DFT results

In experiments on unstrained BaO2 (I4/mmm), a = 3.807, c = 6.83 Å. In experiments on unstrained BaO2 (tetragonal, I4/mmm), the density is 5.43 g/cm³. When tetragonal BaO2 in I4/mmm (+1% uniaxial strain along [100]) is calculated with DFT-PBEsol, the c-axis length is 6.743 angstrom, the crystal density is 5.827 g/cc, the mean nearest-neighbour distance is 1.863 angstrom, the d_min(O–first shell) is 1.478 angstrom, the largest O–ligand distance in the first coordination shell is 1.478 angstrom and the average transverse strain is -0.307 %.

When Hf2ZrTiO8 in C222 is calculated with DFT-HSE06, the calculated VBM–CBM gap is 4.56 eV.

We ran DFT-r2SCAN on Ca2CoTaO6 in P21/m and found that its magnetic moment per atom is 0.00 μB per atom.

We ran DFT-PBEsol on PbCdSeTe in R3m and found that its crystal density is 7.927 g/cc, its mean nearest-neighbour distance is 2.946 angstrom, its unit-cell parameter a is 4.280 angstrom, its c-axis length is 20.84 angstrom and its mean distance d_avg of the 6 nearest atoms from the Cd site is 2.932 angstrom.

When a nanosheet of MoS₂ (uniaxially strained in-plane by +1.6%, normal to a shortest lattice vector) is calculated with non-SCC DFTB+LJ (tight binding), the strain energy is 3.384 meV per atom and the 2D uniaxial stress σ (positive in tension) is 2.177 N/m.

We ran DFT-PBEsol on MoTi₃Ge₄ in R3 and found that its volume is 15.6 A^3/atom.

We ran MACE-MPA-0 (machine-learned potential) on CsBa₂AsCl₂ in P-6m2 and found that its ΔEf is -1.76 eV per atom.

When GdN (Fm-3m) is measured, the volume is 15.62 Å³/atom (diffraction). We ran DFT-r2SCAN on NaCl-type GdN and found that its volume is 15.4 A^3/atom.

When pyrite-type CdS2 in Pa-3 is calculated with PET-MAD-S 1.6 (machine-learned potential), the volume is 21.3 A^3/atom.

We ran PET-OMAD-S (machine-learned potential) on Ta3AlC2 in P63/mmc and found that its ΔEf is -0.62 eV per atom.

When Ag₅CuGe₂ in Pm (fixed Ag₅CuSn₂ cell) is calculated with DFT (LDA) (remark: doubtful: the k-mesh, or the interpolation on it, may be too coarse), the DOS near EF (about ±0.2 eV) is 0.282 states/eV per atom.

We ran PET-OMat-S (machine-learned potential) on NiZnSn₂ in P-3m1 (P = 7.5 GPa) and found that its lowest zone-center optical phonon frequency (negative if imaginary) is 122.8 1/cm.

When ordered W₀.₅Mo₀.₅N in P6₃/mmc (+1.6% (0001) biaxial strain) is calculated with DFT-PBEsol, the unit-cell parameter a is 2.877 angstrom, the c-axis length is 11.32 angstrom, the crystal density is 12.60 g/cc, the mean nearest-neighbour distance is 2.171 angstrom, the d_min(W–first shell) is 2.204 angstrom and the largest W–ligand distance in the first coordination shell is 2.204 angstrom.

When SnO₂ in Fddd is calculated with DFT-r2SCAN (remark: doubtful), the reciprocal of the direction-averaged inverse hole effective mass is 4.166 m0.

When BSnN₂Cl in I-4m2 is calculated with DFT-PBEsol, the lowest zone-center optical phonon frequency (negative if imaginary) is 162.6 1/cm, the ⟨ε∞⟩ is 6.652 and the direction-averaged n(0) is 2.579.

We ran HSE06@PBE on Mg₂CdCaSe₄ in Cm (fixed Mg₂CdCaS₄ cell) and found that its calculated VBM–CBM gap is 2.81 eV.